InCrF4 (P-43m) | LDA+U | net spin moment 0.50 μB per atom
L10 MnGa, P = 6 GPa | LDA | min. optical phonon freq. at Γ (imag. as negative) 212.9 1/cm
lithium chloride (Pm-3m) | r²SCAN | heat of formation -1.76 eV/atom; vs experiment: LiCl (Fm-3m): formation enthalpy -408.5 kJ/mol, or -2.117 eV/atom (compiled standard enthalpy)
In5GaNAs5 (Cm), +1.5% uniaxial deformation along [001] | SCAN | V/N 24.9 Å3/atom
Cr3FeSi4 (R3) | MACE-MPA-0 (machine-learned potential) (remark: without LO-TO splitting) | highest-frequency Γ mode without LO–TO splitting 429 1/cm
Bi2Se2Te, sheet, +1% biaxial strain in its plane | MACE-MPA-0+D3(BJ) (machine-learned potential) | min. optical phonon freq. at Γ (imag. as negative) 40.98 1/cm
body-centered tetragonal zinc(II) oxide, +3% biaxial strain parallel to (001) | revPBE+D3(BJ) | min. optical phonon freq. at Γ (imag. as negative) 48.82 1/cm
V3Mn3Sn2 (Pm) | LDA (remark: doubtful) | net spin moment 0.53 μB per atom
hcp thallium metal, -1% biaxial strain parallel to (0001) | r²SCAN (remark: doubtful: the k-mesh, or the interpolation on it, may be too coarse; without LO-TO splitting) | highest-frequency Γ mode without LO–TO splitting 85 1/cm
TiSiC2 (P3m1), (0001)-plane biaxial strain: +3%, cell clamped out of plane | optB88-vdW (remark: doubtful) | electron band mass 0.90 m₀
RuCoNiSi6 (P3m1), +3% biaxial strain parallel to (0001) | PET-OMat-S (machine-learned potential) | strain-induced change in total energy 14.10 meV/atom | average in-plane stress (tensile positive) 5.750 GPa
InGa3S4 (P3m1) | PBE+D3(BJ) | crystallographic density D_x 4.132 g/cm3 | average nearest-neighbor distance 2.401 angstrom | a-axis length 3.668 angstrom | unit cell dimension c 15.60 angstrom | average distance from the S site to its 3 nearest neighbors 2.401 angstrom
stannite copper cadmium tin selenide, -2.4% biaxial strain parallel to (001) | r²SCAN (remark: without LO-TO splitting) | highest-frequency Γ mode without LO–TO splitting 234 1/cm
barium silicide (Pnma) | LDA | theoretical electronic band gap 0.62 eV; vs experiment: band gap 1.3 eV (orthorhombic, BaSi2 type, 300 K, indirect; one of two listed values)
Sn2SSe (P4/mmm) | PET-OMat-S (machine-learned potential) | heat of formation -0.42 eV/atom
Ga2TeSe (P-6m2), +0.8% uniaxial strain along [1-100] | HSE06@PBE | theoretical electronic band gap 0.68 eV; vs experiment: GaTe0.5Se0.5 (alloy, monoclinic, C2/m): band gap 1.8 eV (nanostructure, photoluminescence)